Simulation summary

With DFT-r2SCAN, we obtain for rhombohedral LiBeN in R-3m, No. 166 a formation enthalpy of -1.0 eV per atom. With DFT-r2SCAN, we obtain for trigonal beryllium aluminium oxide in P-3m1, No. 164 a total magnetic moment per atom of 0.0 μB/atom. Calculations on SmSI-type hafnium chloronitride with DFT-HSE06 yield a theoretical direct gap Eg^dir of 3.64 eV. As measured, it has a smallest direct gap of 4.0 eV (powder, optical spectroscopy). Calculations on Si: silicon with 3 Si removed, in charge state −2, structure d2e148 with DFT-r2SCAN yield an energy relative to the starting structure of -1.82 eV. Calculations on SiO2: α-quartz with 3 C and 1 H added, and 3 Si removed, in charge state +1, structure 2c48ce with PBEsol yield an energy relative to the starting structure of 0.95 eV. Calculations on the NV⁻ defect in diamond containing 2.45% carbon-13 and strained by (+0.6, +0.6, 0)% with r2SCAN hyperfine tensors in a cluster-correlation expansion (single nuclei) yield a T2,Ramsey of 0.468 µs. Calculations on trigonal ordered Rb0.5Na1.5ThP2 in P-3m1, No. 164 with r2SCAN+rVV10 yield a total magnetic moment per atom of 0.0 μB/atom. Calculations on tetragonal PdCd(102) in P4/mmm, No. 123 with DFT-PBE yield a surface energy σ of 1.1 J/m². With r2SCAN+rVV10, we obtain for a neutral vacancy on the sulfur sublattice in monoclinic Tl2HfS3 in P21/m, No. 11 a total magnetic moment change ΔM upon vacancy formation of 0.00 μB. With HSE (25% exact exchange, 33% in cubic BN) defect energies in mass action, we obtain for BP grown at 1100 °C (anion share 0.5) with Be at a doping level of 10^17 cm⁻³ a decimal logarithm of the hole number density per cubic centimetre of 16.92 and a supersaturation (μ − μ_sat) of -0.750 eV. Calculations on orthorhombic PrSmThAl4 in Pmmn, No. 59 with DFT-r2SCAN yield a V/N of 26 Å³/atom. Calculations on monoclinic LiTlCl4 in P21/c, No. 14 with r2SCAN+rVV10 yield a V/N of 24 Å³/atom. With DFT-r2SCAN, we obtain for hexagonal Th2FeNiI in P-6m2, No. 187 a V/N of 26 Å³/atom. Calculations on tetragonal ThPd2 in I4/mmm, No. 139 with DFT-r2SCAN yield a V/N of 22 Å³/atom. Calculations on tetragonal SrThOS2 in P4/nmm, No. 129 with r2SCAN+rVV10 yield a V/N of 21 Å³/atom. With r2SCAN+rVV10, we obtain for trigonal HfSn2S6(0001) in P-3m1, No. 164 a surface energy σ of 0.1 J/m². With r2SCAN+rVV10, we obtain for trigonal NaPd3H2 in P-3m1, No. 164 a formation enthalpy of -0.1 eV per atom. Calculations on tetragonal Hf2Pd(103) in I4/mmm, No. 139 with DFT-PBE yield a workfunction of 4.0 eV. Calculations on tetragonal La3Sn(112) in I4/mmm, No. 139 with DFT-PBE yield a workfunction of 3.1 eV. Calculations on cubic BeAlB3O7 in P-43m, No. 215 with DFT-r2SCAN yield a total magnetic moment per atom of 0.0 μB/atom. Calculations on D023 HfAl3 in I4/mmm with DFT-r2SCAN yield a formation enthalpy of -0.4 eV per atom. As measured, HfAl3 (I4/mmm) has a formation enthalpy of -0.384 eV per atom (give or take 0.021, at 300 K, by direct drop calorimetry). With r2SCAN+rVV10, we obtain for rhombohedral Ca2BiI in R-3m, No. 166 a formation enthalpy of -1.4 eV per atom. With r2SCAN, we obtain for Ga3InPAs3 on GaAs at −0.4% strain, cation first (remark: positive if it keeps its carrier in the second material) an offset between the conduction band minima of -0.0896 eV. With DFT-PBE, we obtain for AuCu3-type LaPb3 a density of 10.24 g cm⁻³, a formation energy with respect to competing phases of -18 meV per atom, a crystal binding energy relative to isolated atoms of 3.71 eV per atom and a N(EF) of 0.79 per eV per atom.